NaCl-type SnSe, -1.2% uniaxial strain along [110] by BEEF-vdW → mean atomic volume 28.6 Å³/atom; vs expt.: unstrained SnSe (Fm-3m): volume = 27.27 Å³/atom (diffraction)
ScBiO3 in R3c, on the lattice of BiGaO3 by HSE06 → calculated smallest valence-to-conduction band gap at the same k-point 4.122 eV
WSnZn2Mg2O8 in C2/m by HSE06 (remark: doubtful) → calculated band gap 0.50 eV
InBa3O in Pm-3m by TM → formation enthalpy -1.29 eV atom⁻¹
La4PAsSb2 in P2/m, +0.5% uniaxial strain along [001] by r2SCAN → mean atomic volume 32.0 Å³/atom
Cr4N in Cmmm by r2SCAN (remark: doubtful) → lowest zone-center optical phonon frequency (negative if imaginary) -89.06 cm-1
CdZn3Be2Se3STe2 in P1 by r2SCAN → mean atomic volume 22.9 Å³/atom
TiCo2Ge in Fm-3m by vdW-DF-cx → electronic density of states near the Fermi level (within about 0.2 eV) 0.688 states/eV per atom, mean carrier speed at the Fermi energy 1.991 10⁵ m/s, near-EF spin polarization -11.31 %, highest spin magnetic moment among all atomic sites 0.851 Bohr magnetons
trigonal BaSi2 in P-3m1, at 6 GPa by r2SCAN → mean atomic volume 23.3 Å³/atom; vs expt.: BaSi2 (P-3m1) at ambient pressure: volume = 25.20 Å³/atom (diffraction)
Zn2SiO4 in I-42m by PBEsol → ΘD (elastic) 417.1 K; vs expt.: Zn2SiO4 (willemite, R-3): Debye temperature = 815 K (298 K, calorimetric, effective value from room-temperature heat capacity)
Rh3IrYCa in R3m, +3.6% shear strain between [0001] and [1-100] by r2SCAN → lowest zone-center optical phonon frequency (negative if imaginary) 84.90 cm-1
RhLaAsO in P4/nmm by LDA → formation enthalpy -2.15 eV atom⁻¹